DFT results

MnFeSi (space group Cm); DFT-PBEsol; a: 6.726 Å; lattice constant b: 3.889 Å; c-axis length: 4.782 Å; crystal density: 7.374 g/cm³; average nearest-neighbour interatomic distance: 2.365 Å; conventional unit-cell parameter β: 90.01 deg
ScIn₂Al₂Sb₅ (space group R3m); DFT-r2SCAN; volume per atom: 33.0 Å3/atom
NbMoCo₆ (space group P-6m2); DFT-r2SCAN; mean density of states in a window of roughly ±0.2 eV centred on EF: 0.944 states/eV per atom
C3H9ClSi (space group P21/m), +3.6% shear strain between [001] and [010]; rVV10; calculated bandgap: 5.61 eV
SmCo₃B₂ (space group P6/mmm), -1.2% strain applied along the [0001] axis; DFT-PBEsol; a: 5.074 Å; c-axis length: 2.857 Å; crystal density: 9.092 g/cm³; average nearest-neighbour interatomic distance: 2.181 Å; shortest Sm–neighbor distance in the first coordination shell: 2.857 Å; largest Sm–ligand distance in the first coordination shell: 2.930 Å; vs lab value: unstrained SmCo3B2 (P6/mmm): a = 5.101 Å (298 K)
ZrIr6Al (space group P4/mmm); DFT (LDA); calculated bandgap: 0.00 eV
LaTa₂Ge₂ (space group I4/mmm), (100) in-plane biaxial strain of +1.5%; vdW-DF-cx; mean density of states in a window of roughly ±0.2 eV centred on EF: 0.347 states/eV per atom
TiNi₂Pt (space group P4/mmm); SevenNet-0 (machine-learned potential); bulk modulus: 179 GPa
In5BAs6 (space group Pm); TASK; photon energy at which the absorption coefficient reaches 10 μm⁻¹: 1.943 eV; 589 nm reflectivity: 33.01 %; n(589 nm): 3.600; extinction coefficient κ (λ = 589 nm): 0.579; n(193 nm): 1.697; extinction coefficient κ (λ = 193 nm): 2.317
C₁₀H₁₈ (space group P2₁/c), at 0.5 GPa; rVV10; hole effective mass (harmonic mean over directions): 2.184 m_0
CSe₂ (space group Pnma); mBJ; average electron effective mass: 1.43 m_0
KZnP (space group P-6m2); PET-MAD-S 1.6 (machine-learned potential); volume per atom: 24.1 Å3/atom; vs lab value: KZnP (P63/mmc): volume = 24.48 Å³/atom (diffraction)